Calculated properties

crystal & space group & case & method & remark & calculated bandgap energy [eV] & experiment \\
\hline
ZnPbSTe & R3m, no. 160 & - & DFT-PBEsol & - & 0.00 & - \\
In2PSb & R3m, no. 160 & - & rSCAN & - & 0.00 & - \\
α-LiAlO2 & R-3m & +0.8% uniaxial strain along [1-100] & vdW-DF-C09 & - & 6.05 & - \\
iron(II) selenide & P63/mmc, no. 194 & at a pressure of 3 GPa & WC & - & 0.00 & - \\
CdZnSe2 & P-4m2, no. 115 & - & DFT-HSE06 & - & 1.38 & CdZnSe2 (alloy, F-43m): band gap = 2.1 eV (experimental value quoted from Adachi's 2009 compilation) \\
BiGe2SbTe5 & P3m1, no. 156 & - & DFT-PBE & - & 0.40 & - \\
η-Cu2In & - & at a pressure of 6 GPa & DFT (LDA) & - & 0.00 & - \\
SeICl & R-3, no. 148 & - & PBE0@PBE & - & 2.19 & - \\
Na2La2Si3O10 & I4/mmm, no. 139 & - & DFT-PBEsol & - & 2.76 & - \\
TaBi2SbO10 & P4mm, no. 99 & at a pressure of 3 GPa & DFT-PBEsol & - & 0.00 & - \\
Mn3OF5 & P-1, no. 2 & +3% (001) biaxial strain & DFT-PBEsol & not the ground state & 0.00 & - \\
cubic cesium hexafluoroaluminate & Fm-3m, no. 225 & -1% axial strain in the [110] direction & PBE0@PBE & - & 9.58 & - \\